CaSrAs2P4 in P1
functional: HSE06 hybrid DFT
calculated electronic band gap: 1.09 eV

Al8Rh in I4/mmm, (1 0 0) slab, film 16.8 angstroms in thickness
functional: WC
calculated electronic band gap: 0.00 eV

copper indium sulfide in R3m, (11-20) slab, film 3.9 angstroms in thickness
functional: N12-SX
calculated electronic band gap: 2.48 eV
experiment: bulk CuInS2 (chalcopyrite, I-42d): band gap 1.55 eV (single crystal, optical absorption)

ZnHg2CdS4 in C2
functional: HSE06 hybrid DFT
calculated electronic band gap: 1.45 eV

Cu3Ni3Ti2 in R32, (10-10) slab, film 5.9 angstroms in thickness
functional: HISS
calculated electronic band gap: 0.00 eV

Sn5CdO6 in Pm, ultrathin sheet, 2 layers thick
functional: PBEsol+D3(BJ)
calculated electronic band gap: 0.42 eV

Cr5V3 in P4/mmm, (1 1 0) slab, film 10.1 angstroms in thickness
functional: HISS
calculated electronic band gap: 0.00 eV

Al2ZnW in I-4m2, (1 0 0) slab, film 7.4 angstroms in thickness
functional: r2SCAN meta-GGA
calculated electronic band gap: 0.00 eV

Pt2ZnAu in C2/c
functional: HSE12s
calculated electronic band gap: 0.00 eV

CuF3 in C2/m, sheet, 2 layers
functional: HSE06+D3
calculated electronic band gap: 3.64 eV

MgSc5Cu4Ni2 in Cm
functional: HSE06 hybrid DFT
calculated electronic band gap: 0.00 eV

Mo2VNb in Fm-3m, (1 1 0) slab, film 4.4 angstroms in thickness
functional: HISS+SOC
calculated electronic band gap: 0.00 eV

ZnSbI in P21/m
functional: PBE0
calculated electronic band gap: 1.74 eV

Ni3Au2PdCo in Imm2
functional: HSE06 hybrid DFT
calculated electronic band gap: 0.00 eV

Rh3Mn2Ge, (010)-cut slab, around 13 Å in thickness, indices relative to the ordered structure's axes, outermost Mn exchanged for Cr
functional: HSEsol
calculated electronic band gap: 0.00 eV

Ca2NiCu in R3m, (11-20) surface, 6.1 Å film
functional: HSE06 hybrid DFT
calculated electronic band gap: 0.00 eV